Calculated properties

Calculations on B1 scandium antimonide with r2SCAN+rVV10 yield a density of 5.50 g/cm³, an energy above the convex hull of competing phases of -198 meV per atom, an E_coh of 4.64 eV per atom and a total DOS at the Fermi energy of 0.15 per eV per atom. In experiments on ScSb (Fm-3m), the cohesive energy is 774 kJ/mol (heats of formation).
Calculations on Zr2Ta2WC5 (space group P63/mmc) with r2SCAN meta-GGA yield a density of 11.31 g/cm³, an energy above the convex hull of competing phases of 38 meV per atom, an E_coh of 8.05 eV per atom and a total DOS at the Fermi energy of 0.17 per eV per atom.
Calculations on AgHgVO4 (space group C2/c) with r2SCAN meta-GGA yield a net magnetization of 0.00 Bohr magnetons per atom.
Calculations on ScNi3B2 (space group P6222) with r2SCAN meta-GGA yield a density of 6.64 g/cm³, an energy above the convex hull of competing phases of 18 meV per atom, an E_coh of 5.60 eV per atom and a total DOS at the Fermi energy of 0.68 per eV per atom.
Calculations on tungsten (space group Pm-3n) with r2SCAN meta-GGA yield an average volume per atom of 16.2 Å3/atom. Experiment gives W (Pm-3n) a volume of 16.42 Å³/atom (diffraction).
Calculations on Rb2AuBi (space group Cmcm) with r2SCAN+rVV10 yield a ΔEf of -0.49 eV per atom.
Calculations on Pa2W2O11 (space group C2/m) with r2SCAN meta-GGA yield a ΔEf of -2.99 eV per atom.
With HSE06 hybrid DFT, we obtain for Li4AgF5 (space group R-3m) a calculated bandgap energy of 3.73 eV.
With optB86b-vdW, we obtain for TmHCl2 (space group P63/mmc) an average volume per atom of 18.7 Å3/atom.
With r2SCAN meta-GGA, we obtain for Y6PtAs2 (space group P-62m) a density of 6.40 g/cm³, an E_coh of 5.06 eV per atom and a total DOS at the Fermi energy of 0.557 per eV per atom.
With r2SCAN meta-GGA, we obtain for Li2Mn3CuP3 (space group P4/nmm) a ΔEf of -0.63 eV per atom.
Calculations on Li3PS4 (space group P63mc) with HSE06 hybrid DFT yield a calculated min. direct gap of 3.34 eV.
Calculations on NaLiBa2F6 (space group Cmc21) with r2SCAN meta-GGA yield a ΔEf of -3.62 eV per atom.
With r2SCAN meta-GGA, we obtain for zinc hexafluorozirconate (space group R-3) (non-spin-polarized) an average volume per atom of 14.6 Å3/atom.
With r2SCAN+U+rVV10, we obtain for RbTiCl4 (space group Cmc21) a largest atom-resolved magnetic moment of 0.81 μB, a net magnetization of 0.00 T and a FM stabilisation energy against the most favourable competing order of -2 meV per magnetic atom.
With r2SCAN meta-GGA, we obtain for Cu3Ni4O7 (space group R3) a density of 6.96 g/cm³, an energy above the convex hull of competing phases of 93 meV per atom and an E_coh of 4.49 eV per atom.
Calculations on CaHfNi2Sb2 (space group R3m) with r2SCAN meta-GGA yield a density of 7.96 g/cm³, an energy above the convex hull of competing phases of -2 meV per atom and an E_coh of 4.57 eV per atom.
With DFT (PBE), we obtain for Ca2Be2SiN4 (space group P21) (non-spin-polarized) an average volume per atom of 11.1 Å3/atom.
Calculations on CoAlF6 (space group P-1) with r2SCAN+U yield an average volume per atom of 11.2 Å3/atom.
Calculations on Na2NiTiO4 (space group P2/c) with r2SCAN meta-GGA yield a largest atom-resolved magnetic moment of 1.62 μB, a net magnetization of 0.00 T and a FM stabilisation energy against the most favourable competing order of -3 meV per magnetic atom.
With r2SCAN meta-GGA, we obtain for Ca3Mg5Si4O16 (space group Pm) a calculated bandgap energy of 5.43 eV.
Calculations on monoclinic barium bismuthate (space group C2/m) with r2SCAN meta-GGA yield a calculated bandgap energy of 0.29 eV.
Calculations on EuBeO2 (space group Cmce) with DFT (PBE) yield a largest atom-resolved magnetic moment of 6.65 μB, a net magnetization of 1.76 T and a FM stabilisation energy against the most favourable competing order of 9 meV per magnetic atom.
With r2SCAN+U, we obtain for Tl2CrCl5 (space group P4/mmm) a largest atom-resolved magnetic moment of 2.72 μB, a net magnetization of 0.00 T and a FM stabilisation energy against the most favourable competing order of -17 meV per magnetic atom.